Fe5Mn (space group P-3m1) by MACE-MPA-0 (machine-learned potential) (remark: without LO-TO splitting) -> highest Γ-point phonon frequency 179 cm-1
Ca$_{2}$TiSnO$_{6}$ (space group P4/mmm) by PBE -> hole effective mass m$_{h}$* harmonically averaged over directions 1.387 m_0
gamma-CuI (space group F$\bar{4}$3m), -2.25% (111) biaxial strain by PBEsol -> electron band mass 0.14 m_0; vs experiment: unstrained CuI (F-43m): electron mass 0.3 m_e (from emission band temperature shift, exciton-electron collision emission)
Cr$_{3}$Os$_{5}$B$_{2}$ (space group P4/mbm) by PBE -> formation energy 0.03 eV atom⁻¹
ordered In$_{0.5}$Ga$_{0.5}$N (space group P$\bar{4}$m2) by PET-MAD-S 1.6 (machine-learned potential) (remark: without LO-TO splitting) -> highest Γ-point phonon frequency 626 cm-1
Rb2PtC2 (space group P-3m1), on the lattice of Cs2PtC2 by HSE06 -> calculated minimum direct band gap 1.600 eV
ordered Mg$_{0.5}$Zn$_{0.5}$SiO$_{3}$ (space group C2/c) by HSE06@PBE -> calculated minimum direct band gap 6.049 eV
ordered InSe$_{0.75}$S$_{0.25}$ (space group P$\bar{6}$m2) by PET-OMat-S+D3(BJ) (machine-learned potential) -> formation energy -0.51 eV atom⁻¹
Ti$_{9}$Nb (space group P$\bar{6}$m2), -1.5% [0001] uniaxial strain by PBEsol -> average volume per atom 16.7 Å³ per atom
HfSi$_{2}$CGe$_{2}$ (space group Cm) by r2SCAN -> formation energy 0.15 eV atom⁻¹
CoAuAs$_{4}$ (space group C2/m) by rev-vdW-DF2 -> calculated density 8.444 g/cc, mean NN distance 2.547 Å, unit-cell parameter a 11.61 Å, cell length b 2.787 Å, unit-cell edge length c 7.110 Å, conventional-cell β 108.2 °
LiInO$_{2}$ (space group P6$_{3}$/mmc) by TPSS (remark: doubtful: it includes the strain energy of another functional's geometry) -> energy per atom referenced to the P4/mmm structure -251.6 meV atom⁻¹
4H diamond (C) by PET-MAD-S 1.6 (machine-learned potential) -> lowest ω$_{opt}$(Γ) (< 0 if imaginary) 385.8 cm-1
CdZn2S2Te (space group Imm2), on the lattice of MgZn2S2Te by PBE (remark: without LO-TO splitting) -> highest Γ-point phonon frequency 289 cm-1
galena (PbS), +0.75% [001] uniaxial strain by LDA -> lowest ω$_{opt}$(Γ) (< 0 if imaginary) 67.64 cm-1
TaHfCN (space group R3m) by PBEsol -> formation energy -1.26 eV atom⁻¹
Se$_{5}$Te (space group C2) by r²SCAN+D3(BJ) -> hole effective mass m$_{h}$* harmonically averaged over directions 0.201 m_0
orthorhombic tridymite (SiO$_{2}$) (space group C222$_{1}$) by LDA -> average volume per atom 13.2 Å³ per atom; vs experiment: volume 15.08 Å³/atom (diffraction)
MnTaO2Se2 (space group Cmmm) by PBEsol -> net magnetic moment μ 0.00 μ_B/atom
Pd$_{3}$Bi$_{2}$S$_{2}$ (space group R$\bar{3}$m) by LAK -> mean density of states in a window of roughly ±0.2 eV centred on E$_{F}$ 0.399 states/eV per atom
NaLaHf2O6 (space group Imm2) by PBEsol -> formation energy -3.38 eV atom⁻¹
antifluorite K$_{2}$Se (space group Fm$\bar{3}$m) by r2SCAN -> calculated density 2.301 g/cc, mean NN distance 3.327 Å, unit-cell parameter a 7.684 Å, mean Se-site bond distance (CN = 8) 3.327 Å; vs experiment: density 2.29 g/cm³, a = 7.676 Å (antifluorite)
GeSi4C5 (space group I-4) by PBEsol (remark: doubtful) -> electron band mass 0.29 m_0
MoZrN$_{2}$ (space group P$\bar{6}$m2), in the unit cell of HfZrN$_{2}$ by LDA -> mean density of states in a window of roughly ±0.2 eV centred on E$_{F}$ 0.674 states/eV per atom
cubic CsPbF3 (space group Pm-3m), +0.75% biaxial strain in the (001) plane by HSE06@PBE -> calculated band gap E$_{g}$ 3.70 eV
Sn2Pb3Si3 (space group P3m1) by RPBE -> average volume per atom 33.8 Å³ per atom
EuAgHg (space group Pnma) by PBE+U -> formation energy -0.40 eV atom⁻¹
PbHg$_{4}$SeTe$_{4}$ (space group R3m) by PBEsol -> formation energy -0.13 eV atom⁻¹
CoPt (space group Pmma) by rSCAN (remark: doubtful: it includes the strain energy of another functional's geometry) -> formation energy -0.13 eV atom⁻¹; vs experiment: CoPt (P4/mmm): formation enthalpy -25 kJ/mol (thermochemical compilation)
LaGdO$_{2}$S (space group P3m1), -3% [11$\bar{2}$0] uniaxial strain by PBE -> calculated band gap E$_{g}$ 2.31 eV
CsCuMoS4 (space group F-43m) by SCAN (remark: doubtful: it includes the strain energy of another functional's geometry) -> formation energy -0.68 eV atom⁻¹
ordered Ge$_{0.25}$Si$_{0.75}$O$_{2}$ (space group Immm) by r2SCAN -> electron band mass 0.40 m_0